Compound	Space group	Case	measured	Method	Remark	Result
ZrAuZn2	Fm-3m	on the lattice of TiAuZn2	-	HSEsol+SOC	-	theoretical E<sub>gap</sub> 0.0 eV
NaLi<sub>2</sub>N<sub>9</sub>	No. 12	-	-	vdW-DF2	-	theoretical E<sub>gap</sub> 3.6 eV
2H-tin(IV) sulfide	-	-	a = 3.63 Å (CdI2 type), density = 4.5 g/cm³ (288 to 298 K)	r2SCAN+D3(BJ)	-	unit-cell parameter a 3.658 Å; unit-cell parameter c 5.944 Å; density ρ 4.407 g/cm³; average nearest-neighbor distance ⟨d<sub>NN</sub>⟩ 2.569 Å; d<sub>min</sub>(S–first shell) 2.569 Å; largest S–ligand distance in the first coordination shell 2.569 Å
AgCuIn<sub>2</sub>Te<sub>4</sub>	No. 121	under biaxial strain of +1% in the (001) plane	-	DFT-PBEsol	without LO-TO splitting	highest phonon wavenumber at q = 0 (without LO–TO splitting) 172 cm-1
Ga<sub>2</sub>AlP<sub>3</sub>	No. 119	3 GPa	-	DFT-r2SCAN	-	lowest optical-branch frequency at the BZ center (negative for an imaginary mode) 103.7 cm-1; lattice thermal conductivity (κ<sub>xx</sub> + κ<sub>yy</sub> + κ<sub>zz</sub>)/3 at 300 K 55.91 W m-1 K-1; κ<sub>L</sub> (⊥ c, 300 K) 59.79 W m-1 K-1; isotropic average of the lattice thermal conductivity tensor at 300 K in the absence of isotopic disorder 57.68 W m-1 K-1
ZrCuSn	No. 186	under biaxial strain of +0.5% in the (0001) plane	-	DFT-PBEsol	-	theoretical E<sub>gap</sub> 0.0 eV
HfFe<sub>5</sub>	No. 216	+1.2% [110] uniaxial strain	-	OFR2	-	near-Fermi-level density of states (DOS, window half-width ≈ 0.2 eV) 0.586 states/eV per atom; spin polarisation of the electronic states near the Fermi level -15.01 %; largest atomic spin magnetic moment 2.949 μ_B
Pt<sub>2</sub>Si<sub>2</sub>SO<sub>5</sub>	No. 8	-	-	DFT-PBEsol	doubtful: it includes the strain energy of another functional's geometry	mixing energy relative to PtSiS<sub>3</sub> and PtSiO<sub>3</sub> in the C2/m structure 134.4 meV/atom
LiTaOsGe	No. 216	at the lattice parameters of LiTaOsSi	-	DFT-PBEsol	-	static ε<sub>r</sub> 35
rock-salt CaTe	Fm-3m	-1.2% biaxial strain in the (001) plane	-	DFT (LDA)	-	theoretical minimum direct band gap 2.493 eV
Cd2SnO4	Pbam	+2.25% uniaxial strain along [001]	unstrained Cd2SnO4 (Pbam): volume = 12.51 Å³/atom (diffraction)	DFT-r2SCAN	-	cell volume per atom 13 Å³ per atom
Ca<sub>3</sub>SrNb<sub>2</sub>O<sub>9</sub>	No. 164	-	-	DFT-HSE06	-	CBM effective mass 0.68 mₑ